First-principles data

LDA run on NaCl finished: hole mass (harmonic mean over directions) = 1.125 m_e
PBEsol run on rock salt SrSe, +4.5% shear strain between [001] and [110] finished: bulk modulus = 46 GPa; vs lab value: unstrained SrSe (NaCl type, Fm-3m): bulk modulus = 43 GPa (mean cation polyhedral modulus, equals crystal's by symmetry)
PBEsol run on AuCu I, at 9 GPa finished: volume = 13.6 Å³ per atom; vs lab value: AuCu (P4/mmm) at ambient pressure: volume = 14.39 Å³/atom (diffraction)
PBEsol run on L12 Au3Cu (remark: doubtful) finished: density of states within about 0.2 eV of the Fermi level = 0.244 states/eV per atom
SCAN run on MoTiC2 [R-3m] (remark: doubtful: it includes the strain energy of another functional's geometry) finished: formation energy = -0.53 eV per atom
r2SCAN run on NbMoN2 [Pmm2] finished: density of states within about 0.2 eV of the Fermi level = 0.386 states/eV per atom, mean Fermi velocity = 4.670 10⁵ m/s
r2SCAN run on AgCuAl [F-43m, cubic] finished: phonon-limited resistivity at 300 K = 6.3 μΩ cm
PBE run on Mo [Im-3m] finished: volume = 15.8 Å³ per atom; vs lab value: volume = 15.59 Å³/atom (diffraction)
PBEsol run on rock salt BP finished: volume = 9.9 Å³ per atom; vs lab value: BP (F-43m): volume = 11.77 Å³/atom (diffraction)
r2SCAN run on HfSiC2 [R3m] (remark: doubtful: it includes the strain energy of another functional's geometry) finished: formation energy = -0.13 eV per atom
PBE run on RuGa [R-3m, rhombohedral] finished: calculated band gap = 0.00 eV
WC run on rock salt ScN, +1.6% uniaxial strain along [110] finished: density of states within about 0.2 eV of the Fermi level = 0.028 states/eV per atom
AM05 run on MoAg [P4/nmm] finished: volume = 16.3 Å³ per atom
revPBE run on MoCoAgCu [F-43m, cubic] finished: magnetic moment = 0.24 μB per atom
PET-OMAD-S (machine-learned potential) run on Ca2N [R-3m, rhombohedral], +1.5% biaxial strain in the (0001) plane finished: energy relative to the unstrained cell = 3.888 meV/atom, mean in-plane stress, positive in tension = 1.606 GPa
PBE+D3 run on Ca3CdO4 [Pm-3m, cubic] (remark: doubtful: it includes the strain energy of another functional's geometry) finished: energy of mixing from CdO and CaO in the Fm-3m structure = -3.633 meV/atom